Computed values

Crystal	Space group	Case	Theory	Remark	Result	experiment
In2SrBaO5	No. 8	-	HSE06@PBE	-	calculated band gap 2.15 eV	-
Sn5Ge	No. 1	Sb-on-Sn substitution (Sb_Sn) (site 8 of 10), 1/20 substitution	PBEsol+D3(BJ)	-	density of states within about 0.4 eV of the Fermi level 0.160 states/eV per atom	-
wurtzite magnesium oxide	-	(11-20) slab, film 6.6 angstroms in thickness	r²SCAN	-	mean distance to the nearest neighbour 1.916 Å; distance between the film's outermost nuclei 4.876 Å; shortest distance between two atoms 1.896 Å	-
potassium metaantimonate	No. 148	(10-11) slab, film 18.2 angstroms in thickness	r²SCAN	-	ionization potential 5.02 eV	-
W2MoReSe8	-	sheet	r²SCAN	doubtful	density of states within about 0.4 eV of the Fermi level 0.257 states/eV per atom; spin polarisation near the Fermi level 47.71 %	-
Sn4Se3S5	Cm	sheet, 2 layers	PBE+D3	doubtful	electron affinity 5.34 eV	-
CuSnO2	No. 99	-	PBE+D3(BJ)	-	lattice constant a 3.845 Å; lattice constant c 4.137 Å	-
fluorite-type PtAl2	Fm-3m	In substituting for Al, 1 in 16	GGA-PBEsol	-	substitution energy 0.91 eV	-
GeSi3	No. 12	-	LDA	-	calculated band gap 0.45 eV	-
fluorite-type lanthanum dihydride	-	neutral H vacancy (V_H), 48-atom supercell, H-rich conditions	PET-OMat-S (machine-learned potential)	-	defect formation energy 1.30 eV	-
Sn2CuAu	No. 187	(11-20) slab, film 6.3 angstroms in thickness	GGA-PBEsol	-	work function 4.33 eV	-
SnCuAg2	No. 11	(010) slab, film 6.9 angstroms in thickness	GGA-PBEsol	-	surface energy 0.86 J/m²	-
MnP	Pnma	(100) surface, 10.3 Å film	RPBE	doubtful: it includes the strain energy of another functional's geometry	surface energy 2.19 J/m²	-
Au3Ag2Pt	No. 99	-	PET-MAD-S 1.6 (machine-learned potential)	-	energy of formation 0.00 eV per atom	-
TaSnS2	P63/mmc	(11-20) surface, 6.6 Å film	GGA-PBEsol	-	density of states within about 0.2 eV of the Fermi level 0.281 states/eV per atom	-
Ca2SbBr	No. 187	(11-20) slab, film 10.6 angstroms in thickness	SCAN	-	ionization potential 4.61 eV	-
barium disulfide	No. 15	-	MS2	-	calculated band gap 2.18 eV	BaS2 (C2/c): band gap 2.72 eV (nanostructure, diffuse reflectance)
CoFeW4B4	No. 12	-	r²SCAN	-	volume 10.2 Å³ per atom	-
hafnium titanate	No. 4	neutral O vacancy (V_O) (site 3 of 4), supercell of 24 atoms	GGA-PBE	-	mean outward shift of the defect site's first shell of neighbours 0.033 Å; largest shift of a host atom 0.173 Å	-
Sn2Si7Ge	No. 8	-	LDA	doubtful: it includes the strain energy of another functional's geometry	energy of mixing from SnGe4 and SnSi4 in the C2/m structure 6.176 meV/atom	-
IrTiSi2	No. 11	-	GGA-PBEsol	-	volume 13.9 Å³ per atom	-
PbF2	P41212	(001) surface, 8.0 Å film	r²SCAN+D3(BJ)	-	calculated smallest direct gap 5.147 eV	bulk PbF2 (CaF2 type, Fm-3m): band gap 5.0 eV (approximate)
BiSbSe3	No. 160	sheet, 2-layer-thick film	HSE06+D3(BJ)	doubtful	ionization potential 5.74 eV	-
antimonselite (antimony selenide)	-	sheet, 2-layer-thick film	HSE06@PBE	-	ionization potential 5.31 eV	Sb2Se3 (orthorhombic, Pbnm setting, Pnma): ionisation energy 5.13 eV ((100) face, XPS valence band edge and secondary electron cut-off)